{"formula": "tetragonal BaGa4", "sg": "I4/mmm, #139", "xc": "GGA-PBEsol", "formation energy per atom [eV/atom]": -0.49}
{"formula": "WS2", "case": "isolated sheet, double layer, interlayer rotation 180°, S at the W top site", "xc": "optB88-vdW", "calculated VBM–CBM gap [eV]": 1.42}
{"formula": "orthorhombic ordered TaSi0.75Ge0.25", "sg": "Pmmm, #47", "xc": "PET-MAD-S 1.6 (machine-learned potential)", "B0 [GPa]": 172}
{"formula": "InTe", "case": "sheet, two layers, turned 180°, Te over In", "xc": "HSE03", "ionization potential (IP) [eV]": 5.32}
{"formula": "orthorhombic SnPbSi2CGe3", "sg": "Pmm2, #25", "case": "1:1 superlattice", "xc": "DFT-LDA", "remark": "doubtful: it includes the strain energy of another functional's geometry", "formation energy per atom [eV/atom]": 0.34}
{"formula": "tetragonal Al2MnNi", "sg": "P4/mmm, #123", "measured": "Ni0.5Mn0.5Al (alloy, Pm-3m): saturation moment per atom 0.385 μB (4 K, vibrating sample magnetometry)", "xc": "PBE+D2", "net spin moment [Bohr magnetons per atom]": 0.54}
{"formula": "ZrS2", "case": "isolated sheet", "xc": "HSEsol", "E_vac − E_CBM [eV]": 5.14}
{"formula": "monoclinic Hf5Nb", "sg": "Cm, #8", "xc": "PET-OMAD-S (machine-learned potential)", "modulus of rigidity (Hill average) [GPa]": 28.77, "Young's modulus E in the Hill approximation [GPa]": 79.00, "largest normal-mode wavenumber at the simulation cell's Brillouin-zone center [cm⁻¹]": 148.1}
{"formula": "rock-salt HfN", "measured": "volume 11.53 Å³/atom (diffraction)", "xc": "GGA-PBE", "volume per atom [Å^3/atom]": 11.7}
{"formula": "tetragonal Mn2FePdNi4", "sg": "P-4m2, #115", "case": "1:1 superlattice", "xc": "MACE-MPA-0 (machine-learned potential)", "B0 [GPa]": 150}
{"formula": "rhombohedral ordered Hg0.5Zn0.5Te0.25S0.25Se0.5", "sg": "R3m, #160", "case": "1:1 superlattice", "xc": "PBE+D3(BJ)", "calculated VBM–CBM gap [eV]": 0.00}
{"formula": "trigonal Cd2MnNiS4", "sg": "P3m1, #156", "case": "1:1 superlattice", "xc": "AM05", "calculated VBM–CBM gap [eV]": 0.00}
{"formula": "tetragonal Ga3As2Bi", "sg": "I-4m2, #119", "xc": "GGA-PBEsol", "volume per atom [Å^3/atom]": 25.9}
{"formula": "orthorhombic ordered HfW0.5Mo0.5Si2", "sg": "Pmm2, #25", "xc": "PET-MAD-S 1.6 (machine-learned potential)", "volume per atom [Å^3/atom]": 16.3}
{"formula": "tetragonal In2NAs", "sg": "P-4m2, #115", "xc": "r2SCAN+D4", "remark": "doubtful: it includes the strain energy of another functional's geometry", "formation energy per atom [eV/atom]": -0.06}
{"formula": "hexagonal NbWSe2S2", "sg": "P-6m2, #187", "case": "2:2 superlattice", "xc": "PBE+D3(BJ)", "formation energy per atom [eV/atom]": -0.88}